With DFT (r2SCAN), we obtain for B1 LiBr (+5.4% shear, axes [001] and [110]) a lowest optical phonon at the zone centre (negative if imaginary) of 155.7 cm⁻¹, a mean electronic relative permittivity of 3.218 and a long-wavelength refractive index (mean over directions) of 1.794. When unstrained LiBr (Fm-3m) is measured, the electronic permittivity is 3.2 (square of refractive index). When unstrained LiBr (cubic, Fm-3m) is measured, the refractive index is 1.783 (single crystal, at 589 nm, 298 K).
With rev-vdW-DF2, we obtain for MoWSe4 (space group P-6m2) (at 1.5 GPa) a lattice constant a of 3.286 Å, a lattice constant c of 12.78 Å, a density of 8.278 g/cm³, a mean distance to the nearest neighbour of 2.537 Å and a mean distance from the W site to its 6 nearest neighbours of 2.541 Å.
With DFT (r2SCAN), we obtain for 27R-SiC (space group No. 160) (+2% biaxial strain parallel to (0001)) a lattice constant a of 3.139 Å, a lattice constant c of 67.76 Å, a density of 3.110 g/cm³, a mean distance to the nearest neighbour of 1.894 Å, a shortest distance from C to its first shell of neighbours of 1.891 Å and a longest distance from C to its first shell of neighbours of 1.915 Å. Experiment gives unstrained SiC (27R, R3m) a = 3.073, c = 67.86 Å and a density of 3.21 g/cm³.
Calculations on LiGaMo2O8 (space group No. 2) (-1.2% biaxial strain parallel to (010)) with DFT (r2SCAN) (remark: without LO-TO splitting) yield a highest zone-center phonon frequency of 997 cm-1.
Calculations on LaScO3 (space group No. 156) (at p = 6 GPa) with DFT-PBEsol yield a volume of 13 Å³/atom. In the lab, LaScO3 (Pnma) at ambient pressure shows a volume of 13.31 Å³/atom (diffraction).
With r²SCAN+SOC, we obtain for a nanosheet of ZrSeTe (remark: doubtful) an ionization energy of 5.8 eV.
With hybrid DFT (HSE06), we obtain for CsCu2Cl3 (space group No. 63) a calculated smallest direct gap of 3.685 eV. As measured, CsCu2Cl3 (Cmcm) has an optical gap of 4.33 eV (film, 90 K, optical absorption).
Calculations on RbScPBr (space group No. 160) with DFT-PBE yield a lowest optical phonon at the zone centre (negative if imaginary) of 64.12 cm⁻¹, a mean electronic relative permittivity of 5.952, a long-wavelength refractive index (mean over directions) of 2.440 and a birefringence (extraordinary less ordinary index) of -0.522.
With hybrid DFT (HSE06), we obtain for YSc2N3 (space group No. 164) a calculated band gap of 0.9 eV.
With DFT-PBE, we obtain for PbVNSb (space group No. 156) a volume of 21 Å³/atom.
With SevenNet-0 (machine-learned potential), we obtain for Hf2CuAl (space group No. 156) a formation energy of -0.1 eV/atom.
Calculations on MnFe4Ni5 (space group No. 10) with MACE-MPA-0 (machine-learned potential) yield a bulk modulus of 168 GPa.
With PBE+D3(BJ), we obtain for AgBiPCl (space group No. 31) (ε_[100] = +1.5%, uniaxial) a longest distance from Bi to its first shell of neighbours of 3.206 Å and a mean transverse strain of -0.495 %.
With DFT-PBE, we obtain for Pt3NiV2Si2 (space group No. 6) a formation energy of -0.5 eV/atom.
With DFT-PBEsol, we obtain for gamma-Na2Ti3Cl8 a volume of 21 Å³/atom. Measurements on it find a volume of 22.04 Å³/atom (diffraction).
Calculations on B2 CoAl (space group Pm-3m) with DFT-PBEsol yield a volume of 11 Å³/atom.
Calculations on CSi5 (space group P-6m2) (+1% biaxial strain in the (0001) plane) with GFN1-xTB (tight binding) yield a volume of 19 Å³/atom.
With DFT (r2SCAN), we obtain for Tl2SeBr6 (space group No. 225) a calculated smallest direct gap of 2.161 eV.
Calculations on As5SbSe4Te5 (space group No. 8) with MACE-MPA-0 (machine-learned potential) yield a volume of 30 Å³/atom.
With PET-OMat-S (machine-learned potential), we obtain for ordered Ba0.5Sr0.25Ca0.25TiO3 (space group No. 139) (-1% biaxial strain parallel to (110)) a volume of 12 Å³/atom.
With SCAN, we obtain for WC-type NbN a volume of 11 Å³/atom. Experiment gives it a volume of 10.44 Å³/atom (diffraction).
Calculations on PtGe (space group No. 194) with WC yield a density of states within about 0.2 eV of the Fermi level of 0.439 states/eV per atom and a mean Fermi velocity of 7.817 10⁵ m/s.
With PBE+rVV10L, we obtain for ilmenite CdSnO3 (space group No. 148) (remark: doubtful: it includes the strain energy of another functional's geometry) a formation energy of -1.5 eV/atom.
With PBE+U, we obtain for Ca3Mn2O6 (space group No. 167) a largest spin moment on one atom of 4.530 μB.
Calculations on β′-AuZn with PET-OMAD-S (machine-learned potential) yield a bulk modulus of 130 GPa. Experiment gives AuZn (Pm-3m) a bulk modulus of 131.5 GPa (single crystal, from measured elastic constants).
Calculations on CaAg (space group No. 63) with DFT-PBEsol yield a density of states within about 0.2 eV of the Fermi level of 0.564 states/eV per atom and a mean Fermi velocity of 5.754 10⁵ m/s.
Calculations on Zn2SeS (space group P3m1) (-1% uniaxial strain along [11-20]) with r²SCAN+D3(BJ)-ATM yield an energy relative to the unstrained cell of 0.585 meV/atom and a uniaxial stress, positive in tension of -0.900 GPa.
Calculations on AlBNSb (space group No. 160) with PET-OMAD-S (machine-learned potential) yield a shear modulus (Hill average) of 70.41 GPa, a Young's modulus (Hill average) of 177.3 GPa, an elastic constant C11 of 249.3 GPa, an elastic constant C12 of 76.95 GPa, an elastic constant C13 of 47.86 GPa and an elastic constant C33 of 259.4 GPa.
Calculations on SiC7 (space group No. 215) (+2.4% biaxial strain parallel to (001)) with DFT-PBE yield a lowest optical phonon at the zone centre (negative if imaginary) of 518.2 cm⁻¹.
With PET-OMat-S (machine-learned potential), we obtain for Au3Cu3Sn2 (space group No. 38) (ε_[010] = -3%, uniaxial) a volume of 17 Å³/atom.
With DFT-PBE, we obtain for Dy3Cr3B (space group Fdd2) a lattice constant a of 13.64 Å, a lattice constant b of 13.81 Å and a lattice constant c of 11.13 Å.
With DFT (LDA), we obtain for rock-salt AgCl (ε_biax = +1% in the (001) plane, all other strains zero) a static dielectric constant of 12. Experimentally, unstrained AgCl (Fm-3m) has a static permittivity of 11.1.